Crystal & Space group & System & Functional & Remark & Electron band mass [m_0] & measured \\
\hline
ZnSiN2 (zinc silicon nitride) & P3m1, #156 & +1% (10-10) biaxial strain & DFT (PBEsol) & - & 0.23 & - \\
CuBr (copper monobromide) & P63mc, #186 & - & DFT (PBE) & - & 0.13 & CuBr (zincblende, F-43m): electron mass = 0.2 m_e \\
wurtzite aluminium nitride & P63mc, #186 & - & DFT-LDA & - & 0.31 & - \\
ScInAlN3 & P3m1, #156 & - & DFT (PBEsol) & - & 0.53 & - \\
α-calcium difluoride & - & -1% (001) biaxial strain & DFT-LDA & - & 0.55 & - \\
ordered Sc0.5In0.5N & R-3m, #166 & - & PW91 & - & 0.71 & - \\
zinc-blende AlAs & F-43m & +0.8% biaxial strain in the (111) plane & DFT (PBEsol) & - & 0.32 & unstrained AlAs (F-43m): electron mass = 0.35 m_e (density-of-states, approximate) \\
2H-stannic sulfide & P-3m1, #164 & (0001) biaxial strain, ε∥ = +1%, ε⊥ = 0 & PBEsol+D3(BJ) & - & 0.37 & - \\
ordered In0.5Al0.5P & P-4m2, #115 & +1.6% (100) biaxial strain & PBE+D3(BJ) & - & 0.32 & - \\
CdAl2S4 (cadmium aluminum sulfide) & Fd-3m, #227 & at the lattice parameters of ZnAl2S4 & DFT (PBEsol) & - & 0.43 & - \\
zincite (zinc monoxide) & - & - & GLLB-SC & - & 0.24 & electron mass = 0.24 mₑ \\
GaB2N2P & I-4m2, #119 & - & AM05 & doubtful & 0.40 & - \\
antifluorite dilithium telluride & Fm-3m, #225 & - & DFT (PBE) & - & 0.36 & - \\
AlBP2 & P-4m2, #115 & - & PBE+D3(BJ) & - & 0.45 & - \\
LaYCu2O4 & P2/m & - & r2SCAN meta-GGA & - & 0.67 & - \\
zinc-blende ZnS & F-43m, #216 & +2% [110] uniaxial strain, lateral dimensions fixed & PBE+D4+U & - & 0.19 & unstrained ZnS (cubic, F-43m): electron mass = 0.34 m_e \\
ScAlN2 & R-3m & -1.6% biaxial strain in the (0001) plane & DFT (PBEsol) & - & 0.34 & - \\
TiRuAl2 & F-43m, #216 & - & DFT (PBE) & - & 0.42 & - \\
Sr2ZnAs2 & I4/mmm, #139 & - & DFT (PBEsol) & doubtful: the gap is so narrow that the bands may be inverted & 0.41 & - \\
MgHgS2 & P-4m2 & +1% biaxial strain in the (001) plane & PBE+D3 & - & 0.16 & - \\
TiPdGe & F-43m, #216 & - & DFT (PBEsol) & - & 1.13 & - \\
InGaN2 & P-4m2 & - & DFT (PBEsol) & doubtful: the gap is so narrow that the bands may be inverted & 0.05 & - \\
rock-salt sodium fluoride & - & -1% axial strain in the [110] direction & PBE+D3 & - & 0.56 & - \\
B1 common salt & - & under an applied pressure of 4 GPa & DFT (PBE) & - & 0.39 & - \\
KLaS2 (potassium lanthanum sulfide) & R-3m, #166 & - & TASK & - & 0.80 & - \\
CuInO2 (copper indium oxide) & R-3m, #166 & at the lattice parameters of CuRhO2 & vdW-DF-cx & - & 0.46 & - \\
cubic perovskite potassium metatantalate & - & -2.4% (001) biaxial strain & r2SCAN meta-GGA & - & 0.40 & unstrained KTaO3 (perovskite, Pm-3m): electron mass = 0.69 m_e \\
Mg2H3F & Imma, #74 & - & DFT (PBE) & - & 0.66 & - \\
B2AsSb & R3m, #160 & +1.5% axial strain in the [0001] direction & DFT (PBEsol) & - & 0.30 & - \\
Nowotny–Juza lithium zinc phosphide & - & under an applied pressure of 12 GPa & r2SCAN meta-GGA & - & 0.31 & - \\
BeZnSe2 & R3m & +1.5% biaxial strain in the (0001) plane, other dimensions held & DFT (PBE) & - & 0.16 & - \\
rock-salt BaTe & Fm-3m & -0.75% uniaxial strain along [110] & DFT (PBEsol) & doubtful & 0.35 & - \\